Calculated properties

Q: What does DFT-PBEsol give for BaY2Zr (P-6m2)?
A: The cell volume per atom is 31.9 Å^3/atom.

Q: What does DFT-PBE give for Ti2PtNiSi4 (Pm) (ε_biax = -1.6% in the (001) plane)?
A: The cell volume per atom is 14.7 Å^3/atom.

Task: estimate the DFT-PBEsol result for TaNbP2 (Imm2) (+0.5% biaxial strain in the (001) plane).
Answer: cell volume per atom 15.6 Å^3/atom

Task: estimate the AM05 result for MoWN2 (P4/mmm).
Answer: cell volume per atom 9.9 Å^3/atom

Task: estimate the DFT-r2SCAN result for Sc4InN5 (Immm).
Answer: cell volume per atom 11.6 Å^3/atom

Q: What does DFT-PBE give for TbNi4Si (Cmmm) (ε_biax = +1% in the (001) plane)?
A: The cell volume per atom is 13.9 Å^3/atom.

Task: estimate the Tersoff (force field) result for alpha-quartz SiO2 ([1-100] axis strained uniaxially by +3%).
Answer: cell volume per atom 13.9 Å^3/atom
Experiment gives unstrained SiO2 (P3121) a volume of 12.62 Å³/atom (diffraction).

Q: What does rev-vdW-DF2 give for CdGe2SnO5 (P3m1)?
A: The cell volume per atom is 14.8 Å^3/atom.

Task: estimate the DFT-PBEsol result for AlB2-type LuB2.
Answer: cell volume per atom 10.9 Å^3/atom
In experiments on LuB2 (P6/mmm), the volume is 11.26 Å³/atom (diffraction).

Q: What does DFT (LDA) give for Ga2O3 (Cc)?
A: The cell volume per atom is 13.0 Å^3/atom.
As measured, Ga2O3 (C2/m) has a volume of 10.44 Å³/atom (273 K, diffraction).

Task: estimate the PET-MAD-S 1.6 (machine-learned potential) result for Na3F2Cl (C2/c).
Answer: cell volume per atom 15.6 Å^3/atom

Q: What does DFT-PBE give for α-MnSO4 ([010] axis strained uniaxially by +1.6%)?
A: The cell volume per atom is 12.7 Å^3/atom.
Experiment gives unstrained MnSO4 (Cmcm) a volume of 12.09 Å³/atom (diffraction).

Task: estimate the DFT-PBEsol result for SbNbO4 (Cmmm).
Answer: cell volume per atom 13.2 Å^3/atom
When SbNbO4 (Pna21) is measured, the volume is 13.47 Å³/atom (diffraction).

Task: estimate the GFN1-xTB (tight binding) result for SnSi3 (Pmn21).
Answer: cell volume per atom 24.2 Å^3/atom

Task: estimate the SevenNet-0 (machine-learned potential) result for PbSiC2 (R3m).
Answer: cell volume per atom 14.5 Å^3/atom

Q: What does PBE+D3(BJ) give for InGa5As6 (P3m1)?
A: The cell volume per atom is 24.0 Å^3/atom.

Q: What does DFT-PBEsol give for Ba2ZrPbO6 (P4/mmm)?
A: The cell volume per atom is 15.3 Å^3/atom.

Task: estimate the DFT-PBEsol result for AuMn (Pm-3m) (remark: not the ground state).
Answer: cell volume per atom 15.7 Å^3/atom

Task: estimate the DFT-r2SCAN result for H2MnFeO4 (Pmc21) (at 6 GPa).
Answer: cell volume per atom 8.1 Å^3/atom

Task: estimate the PET-OMAD-S (machine-learned potential) result for cubic GeS (Fm-3m) (15 GPa).
Answer: cell volume per atom 16.2 Å^3/atom
Experimentally, GeS (Pnma) at ambient pressure has a volume of 20.48 Å³/atom (diffraction).

Q: What does PET-OMat-S (machine-learned potential) give for AgHgClBr (P3m1)?
A: The cell volume per atom is 33.0 Å^3/atom.

Q: What does DFT-PBEsol give for alpha-Cs3Sb2Cl9 (P321)?
A: The cell volume per atom is 32.3 Å^3/atom.
Experiment gives it a volume of 33.68 Å³/atom (diffraction).

Q: What does DFT-PBEsol give for Sr2ZrSnS6 (P-3m1)?
A: The cell volume per atom is 23.8 Å^3/atom.

Q: What does PET-MAD-S 1.6 (machine-learned potential) give for MgCdHgS3 (P3m1)?
A: The cell volume per atom is 24.7 Å^3/atom.